Computed values

At the HSE06 hybrid DFT level, In4SeS (space group R-3m) (at 4 GPa) shows a calculated E_gap of 0.00 eV.

At the BEEF-vdW level, V2W7 (space group P-3m1) shows a calculated E_gap of 0.00 eV.

According to HSE12s+SOC, Nb2V2B3 (space group C2/m) has a calculated E_gap of 0.00 eV.

According to DFT-LDA, half-Heusler VCoGe has a calculated E_gap of 0.67 eV.

According to HSE06 hybrid DFT, the lead cadmium sulfide Pb5CdS6 (space group P-3m1) (at 2 GPa) has a calculated E_gap of 0.87 eV.

At the B3LYP level, As4Te5 (space group P21/m) shows a calculated E_gap of 1.84 eV.

At the evGW@r2SCAN level, the sodium calcium bromide Na2CaBr4 (space group I4/mmm) shows a calculated E_gap of 6.69 eV.

According to HSE06 hybrid DFT, K2CAs2 (space group I4/mmm) has a calculated E_gap of 1.88 eV.

When unstrained HgSe (F-43m) is measured, the band gap is 0.0 eV (zero-gap material). According to DFT-LDA, cinnabar-type HgSe (keeping the HgS lattice) has a calculated E_gap of 0.57 eV.

According to GW (G0W0@PBE), BiSbS4 (space group P1) (ordered P1 structure with 50% unlike-atom pairs) has a calculated E_gap of 1.40 eV.

At the PBEsol+DMFT level, the barium titanium ruthenium oxide Ba2TiRuO6 (space group P4/mmm) (ordered P4/mmm structure with 67% unlike-atom pairs) shows a calculated E_gap of 0.00 eV.

In the lab, Ba3GeO (Pnma) shows an optical gap of 0.58 eV (at an unstated temperature, by diffuse reflectance, on a polycrystal). At the M06 level, inverse perovskite Ba3GeO (space group Pnma) shows a calculated E_gap of 1.20 eV.

At the DFT-LDA level, Ti2WAl2 intermetallic (space group C2/m) shows a calculated E_gap of 0.00 eV.

At the WC level, the lanthanum silver oxide LaAgO (space group P4/nmm) shows a calculated E_gap of 0.00 eV.

As measured, InSb (zincblende, F-43m) has a band gap of 0.17 eV (300 K). According to N12, InSb (space group Pmna) has a calculated E_gap of 0.00 eV.

At the rMS-RPBEl level, TaMn2Ga (space group P4/mmm) (+3.6% biaxial strain in the (001) plane) shows a calculated E_gap of 0.00 eV.

According to M06-SX, the tin hafnium molybdenum sulfide SnHfMoS6 (space group P3m1) has a calculated E_gap of 0.00 eV.

At the HSE06 hybrid DFT level, the nickel selenide NiSe (space group Cmcm) shows a calculated E_gap of 0.00 eV.

At the r2SCAN meta-GGA level, SbTe3 (space group Cmcm) shows a calculated E_gap of 0.00 eV.

At the r2SCAN+rVV10 level, the zirconium cobalt silicide ZrCoSi (space group Pnma) ((010)-plane biaxial strain: +1.2%) shows a calculated E_gap of 0.00 eV.

At the HISS level, CTe2 (space group Cmce) shows a calculated E_gap of 1.54 eV.

At the HSEsol level, V2GaC MAX phase ((10-10)-plane biaxial strain: +1.2%) shows a calculated E_gap of 0.00 eV.

At the HSE12s level, In7PN4Sb2 (space group R3m) shows a calculated E_gap of 0.00 eV.

At the DFT-LDA level, C14H12N2S4 (space group P-1) (at 2 GPa) shows a calculated E_gap of 0.65 eV.